DFT results

HSE predicts that Pb3TiO6 (C2/m) has a calculated direct band gap of 2.05 eV.

HSE predicts that CsSmZnTe3 (Cmcm) (remark: 4f levels left out) has a calculated direct band gap of 2.11 eV and a bandgap calculated with spin–orbit coupling (SOC) of 1.88 eV.

HSE predicts that half-Heusler ScNiSb has a calculated direct band gap of 1.57 eV and a bandgap calculated with spin–orbit coupling (SOC) of 0.35 eV. Measurements on it find a band gap of 0.38 eV (Arrhenius fit of resistivity).

HSE gives AgIn2AsSe2 (I-4m2) a calculated direct band gap of 0.51 eV and a bandgap calculated with spin–orbit coupling (SOC) of 0.42 eV.

r2SCAN+rVV10 predicts that Tl4V2O7 (P-3m1) has a calculated direct band gap of 2.59 eV.

HSE gives TmTaO4 (P2/c) (remark: 4f levels left out) a calculated direct band gap of 6.12 eV.

HSE predicts that CdGaAl3Sb4Se (R3m) has a calculated direct band gap of 1.32 eV.

HSE gives Mg6VO8 (Fm-3m) a calculated direct band gap of 2.95 eV.

HSE gives InSb3Te6 (P2_1/m) a calculated direct band gap of 0.66 eV.

HSE gives Si2(CN2)N2 (Aea2) a calculated direct band gap of 5.86 eV, a mass density of 2.23 g/cm3 and an E_compound − E_competing phases of 99 meV per atom.

HSE predicts that Pb5Hf3Ti2O15 (Cm) has a calculated direct band gap of 3.87 eV and a bandgap calculated with spin–orbit coupling (SOC) of 3.62 eV.

HSE predicts that Ag2HgSnTe3S (Cm) has a calculated direct band gap of 0.56 eV and a bandgap calculated with spin–orbit coupling (SOC) of 0.40 eV.

HSE predicts that cubic SrTiO3 (Pm-3m) has a calculated direct band gap of 3.71 eV and a bandgap calculated with spin–orbit coupling (SOC) of 3.32 eV. In the lab, SrTiO3 (Pm-3m) shows a smallest direct gap of 3.75 eV (perovskite, ellipsometry) and a band gap of 3.25 eV (perovskite, indirect).

HSE gives TlPrS2 (R-3m) (remark: 4f levels left out) a calculated direct band gap of 3.01 eV and a bandgap calculated with spin–orbit coupling (SOC) of 2.26 eV.

r²SCAN gives Cd4OF6 (P4_2/nmc) a calculated direct band gap of 2.52 eV.

HSE gives Cu2Al2Se3S (C2) a calculated direct band gap of 2.51 eV and a bandgap calculated with spin–orbit coupling (SOC) of 2.48 eV.